Computed values

Task: estimate the r2SCAN+U result for YCr(BO$_{3}$)$_{2}$ in #148.
Answer: volumetric mass density 4.21 g/cc and decomposition energy ΔE$_{d}$ (compound minus competing phases) 14 meV atom⁻¹

Q: What does r2SCAN meta-GGA give for Ti$_{4}$NbSiSb$_{2}$ in #140?
A: The K$_{0}$ is 139 GPa.

Q: What does r2SCAN meta-GGA give for the (112) Fe$_{6}$GeSi surface in #123?
A: The work function is 4.6 eV.

Q: What does a hybrid's calculation of manganese's light (HSE06 ΔSCF on r2SCAN+U's structure, scaled to measurement) give for MgSbF5 in P21/c?
A: The luminescence energy of divalent manganese is 2.168 eV.

Q: What does r2SCAN+rVV10 give for In$_{4}$SbS$_{3}$ in #139?
A: The formation energy from the elements is -0.5 eV/atom.

Q: What does RPBE give for the (001) surface of Ti4N5 in I4/m?
A: The RPBE E$_{ads}$(H$_{2}$O, molecular) is -0.41 eV.

Task: estimate the r2SCAN+D4 result for YSb24As7S48 in Cm (no spin).
Answer: volumetric mass density 4.32 g/cc

Q: What does r2SCAN meta-GGA give for a (100)-oriented surface of stishovite (SiO$_{2}$)?
A: The surface energy is 1.3 J m-2.
Experiment gives SiO2 (phase not stated) a mean surface energy of 0.287 J/m² (surface free energy in vacuo).

Q: What does the study of adsorption in HSE06+D4 (starting from r2SCAN's structures) give for the (110) surface of TiTa8 in I4/mmm?
A: The energy change on oxygen adsorption using the HSE06 hybrid functional with Grimme's D4 dispersion is -3.13 eV.

Q: What does r2SCAN meta-GGA give for Mg$_{2}$HgTe$_{3}$ in #9?
A: The r2SCAN electronic dielectric constant is 6.61.

Task: estimate the r2SCAN, against HSE06's band edges result for interstitial Si in BiTa7O19 in P-6c2.
Answer: donor CTL below the CB minimum 0.59 eV and depth of the defect's deepest level from the nearer band edge 1.13 eV

Q: What does DFT (PBEsol) give for Rb$_{3}$BaNb$_{4}$(PO$_{4}$)$_{8}$ in #12?
A: The formation energy from the elements is -2.5 eV/atom.

Task: estimate the r2SCAN meta-GGA result for the cobalt interstitial in Sc$_{4}$C$_{3}$ in #220 (remark: with the framework broken).
Answer: Co–host binding energy for a single guest atom -3.13 eV

Task: estimate the HSE06 hybrid DFT result for Bi$_{6}$TeO$_{12}$ in #148.
Answer: theoretical minimum vertical gap between the valence and conduction bands 3.80 eV and theoretical E$_{gap}$ with SO coupling 3.33 eV

Q: What does r2SCAN meta-GGA give for HfCoCu in #63?
A: The magnetization M is 0.0 Bohr magnetons per atom.

Q: What does r2SCAN meta-GGA give for Gd$_{7}$Ni$_{8}$AlO$_{16}$ in #2 (remark: the magnetic order is undecided)?
A: The magnetization M is 1.3 Bohr magnetons per atom.

Task: estimate the HSE06 hybrid DFT result for CuZn$_{2}$InS$_{4}$ in #31.
Answer: theoretical VBM–CBM gap 2.1 eV

Task: estimate the r2SCAN meta-GGA result for AgAuSe in #63 (elements: metals).
Answer: lowest E$_{f}$ (antisite pair) 0.20 eV

Q: What does r2SCAN meta-GGA give for Mg$_{3}$Pt$_{3}$Zn$_{2}$ in #71?
A: The magnetization M is 0.0 Bohr magnetons per atom.

Task: estimate the RPBE result for the (001) surface of Cu2ZnSnSe4 in I-42m (remark: relaxed again to a volume 9% larger than its try's).
Answer: RPBE-calculated adsorption energy E$_{ads}$ for OH 1.52 eV, RPBE-calculated adsorption energy E$_{ads}$ for OOH 4.50 eV and OH adsorption energy minus OOH adsorption energy using the RPBE functional -2.974 eV

Q: What does r2SCAN+rVV10 give for stannite Ag$_{2}$CdGeSe$_{4}$?
A: The magnetization M is 0.0 Bohr magnetons per atom.

Task: estimate the r2SCAN+U+rVV10 result for Ti2VO5 in C2/c.
Answer: modulus of rigidity 86 GPa and Young's modulus of elasticity 225 GPa

Task: estimate the B3LYP result for In$_{8}$RuSi$_{7}$O$_{28}$ in #8.
Answer: theoretical VBM–CBM gap 2.6 eV

Task: estimate the r2SCAN, against HSE06's band edges result for the manganese interstitial in In$_{3}$GaO$_{6}$ in #206.
Answer: depth of the defect's deepest level from the nearer band edge 1.34 eV

Task: estimate the r2SCAN+U result for La$_{4}$Ni$_{3}$O$_{8}$ in #139.
Answer: volumetric mass density 6.87 g/cc and decomposition energy ΔE$_{d}$ (compound minus competing phases) 122 meV atom⁻¹

Q: What does r2SCAN meta-GGA give for TiCdAl$_{2}$ in #123?
A: The volumetric mass density is 5.30 g/cc, the decomposition energy ΔE$_{d}$ (compound minus competing phases) is 102 meV atom⁻¹, the cohesive energy is 3.49 eV/atom and the density of states at the Fermi energy is 0.33 per eV per atom.

Task: estimate the r2SCAN+U ΔSCF, scaled to measurement result for SrPbGeO$_{4}$ in #19.
Answer: est. first 4f-to-5d transition energy of Ce(III) in absorption 3.43 eV

Task: estimate the RPBE result for the (112) MnCo$_{2}$Ga$_{4}$ surface in #123.
Answer: E$_{ad}$ of N using RPBE 0.12 eV

Task: estimate the r2SCAN+rVV10 result for cuspidine-type La$_{4}$Ga$_{2}$O$_{9}$.
Answer: cell volume per atom 16 Å^3/atom
Experiment gives La4Ga2O9 (P21/c) a volume of 16.34 Å³/atom (diffraction).

Q: What does r2SCAN meta-GGA give for Sc$_{2}$ZrCo in #62?
A: The K$_{0}$ is 84 GPa.

Q: What does an estimate of Ce³⁺'s light (r2SCAN+U ΔSCF and a learned potential's force constants, scaled to measurement) give for SrSCl in Cmce?
A: The estimated Ce³⁺ 5d–4f photoluminescence (PL) energy is 2.74 eV.

Task: estimate the r2SCAN, against HSE06's band edges result for a bismuth atom occupying a zirconium lattice site in baddeleyite (ZrO$_{2}$).
Answer: donor CTL below the CB minimum 3.24 eV, energy of the defect's acceptor level (E$_{VBM}$ = 0) 1.97 eV and depth of the defect's deepest level from the nearer band edge 1.97 eV